Experiment gives Sc (P63/mmc) at ambient pressure a C13 of 29.5 GPa (single crystal, 300 K), a Poisson's ratio of 0.27 (polycrystal, 298 K), a longitudinal speed of sound of 5.57 km/s (polycrystal, transducer transit time) and a transverse speed of sound of 3.07 km/s (polycrystal, transducer transit time). Experiment gives Sc (α, hcp, P63/mmc) at ambient pressure a C33 of 106.9 GPa (300 K) and a C44 of 27.7 GPa (300 K). We ran DFT (PBEsol) on α-Sc (under 6 GPa pressure) and found that its elastic tensor component C13 is 44.89 GPa, its elastic tensor component C33 is 131.4 GPa, its elastic tensor component C44 is 37.40 GPa, its Poisson's ratio (Hill) is 0.278, its v_L (polycrystal) is 6.125 km s⁻¹ and its S-wave velocity of the polycrystalline material is 3.397 km s⁻¹.
We ran DFT (PBEsol) on NiCoSi2 (space group #123) and found that its elastic tensor component C13 is 195.8 GPa, its elastic tensor component C33 is 254.9 GPa, its elastic tensor component C44 is 71.56 GPa, its Poisson's ratio (Hill) is 0.403, its v_L (polycrystal) is 6.388 km s⁻¹ and its S-wave velocity of the polycrystalline material is 2.579 km s⁻¹.
Experimentally, CdS (B4 (α-ZnS type), P63mc) at ambient pressure has a C13 of 45.67 GPa (300 K). Experimentally, CdS (P63mc) at ambient pressure has a C44 of 14.9 GPa and a Poisson's ratio of 0.364 (isotropic average of measured elastic constants). Experimentally, CdS (hexagonal, P63mc) at ambient pressure has a C33 of 93.6 GPa (single crystal, constant electric field). Experimentally, CdS (hexagonal, point group 6mm, P63mc) at ambient pressure has a longitudinal speed of sound of 4500 m/s (single crystal, extensional mode). Experimentally, CdS (wurtzite, P63mc) at ambient pressure has a transverse speed of sound of 1.84 km/s. We ran DFT (PBEsol) on hexagonal CdS (under 6 GPa pressure) and found that its elastic tensor component C13 is 75.71 GPa, its elastic tensor component C33 is 115.3 GPa, its elastic tensor component C44 is 10.28 GPa, its Poisson's ratio (Hill) is 0.438, its v_L (polycrystal) is 4.426 km s⁻¹ and its S-wave velocity of the polycrystalline material is 1.466 km s⁻¹.
When CuBr (F-43m) is measured, the longitudinal speed of sound is 3.33 km/s (single crystal, low temperature, resonant Brillouin scattering). When CuBr (space group #186) is calculated with DFT (PBEsol), the elastic tensor component C13 is 41.88 GPa, the elastic tensor component C33 is 88.56 GPa, the elastic tensor component C44 is 10.78 GPa, the Poisson's ratio (Hill) is 0.391, the v_L (polycrystal) is 3.615 km s⁻¹ and the S-wave velocity of the polycrystalline material is 1.530 km s⁻¹.
When InB3P4 (space group #121) is calculated with DFT (PBEsol), the elastic tensor component C13 is 79.62 GPa, the elastic tensor component C33 is 227.3 GPa, the elastic tensor component C44 is 110.6 GPa, the Poisson's ratio (Hill) is 0.206, the H_V (empirical estimate) is 14.18 GPa and the v_L (polycrystal) is 8.031 km s⁻¹.
We ran DFT (PBEsol) on NbSiC2 (space group #156) and found that its elastic tensor component C13 is 118.4 GPa, its elastic tensor component C33 is 370.3 GPa, its elastic tensor component C44 is 57.69 GPa, its isotropically averaged Drude plasma energy is 4.078 eV, its ab-plane unscreened plasma frequency is 3.809 eV and its free-carrier plasma energy in the c direction is 4.568 eV.
We ran r2SCAN meta-GGA on NbMoCN (space group #156) and found that its elastic tensor component C13 is 187.4 GPa, its elastic tensor component C33 is 772.6 GPa, its elastic tensor component C44 is 256.4 GPa, its isotropically averaged Drude plasma energy is 3.454 eV, its ab-plane unscreened plasma frequency is 3.592 eV and its free-carrier plasma energy in the c direction is 3.159 eV.
We ran DFT (PBEsol) on NbVMo (space group #107) and found that its elastic tensor component C13 is 150.3 GPa, its elastic tensor component C33 is 336.6 GPa, its elastic tensor component C44 is 26.72 GPa, its isotropically averaged Drude plasma energy is 6.712 eV, its ab-plane unscreened plasma frequency is 7.096 eV and its free-carrier plasma energy in the c direction is 5.869 eV.
We ran DFT (PBEsol) on ScGaN2 (space group #156) and found that its elastic tensor component C13 is 119.2 GPa, its elastic tensor component C33 is 193.0 GPa, its elastic tensor component C44 is 54.44 GPa, its Poisson's ratio (Hill) is 0.335, its v_L (polycrystal) is 7.110 km s⁻¹ and its S-wave velocity of the polycrystalline material is 3.541 km s⁻¹.
When ScInAlN3 (space group P3m1) is calculated with DFT (PBEsol), the elastic tensor component C13 is 99.89 GPa, the elastic tensor component C33 is 439.2 GPa, the elastic tensor component C44 is 112.4 GPa, the Poisson's ratio (Hill) is 0.251, the v_L (polycrystal) is 8.045 km s⁻¹ and the S-wave velocity of the polycrystalline material is 4.639 km s⁻¹.
We ran DFT (PBEsol) on Hf3VN4 (space group #123) and found that its elastic tensor component C13 is 122.6 GPa, its elastic tensor component C33 is 582.6 GPa, its elastic tensor component C44 is 110.2 GPa, its Poisson's ratio (Hill) is 0.269, its v_L (polycrystal) is 6.411 km s⁻¹ and its S-wave velocity of the polycrystalline material is 3.604 km s⁻¹.
When NiIr3 (space group #123) is calculated with DFT (PBEsol), the elastic tensor component C13 is 248.5 GPa, the elastic tensor component C33 is 461.4 GPa, the elastic tensor component C44 is 240.2 GPa, the isotropically averaged Drude plasma energy is 7.538 eV, the ab-plane unscreened plasma frequency is 7.834 eV and the free-carrier plasma energy in the c direction is 6.909 eV.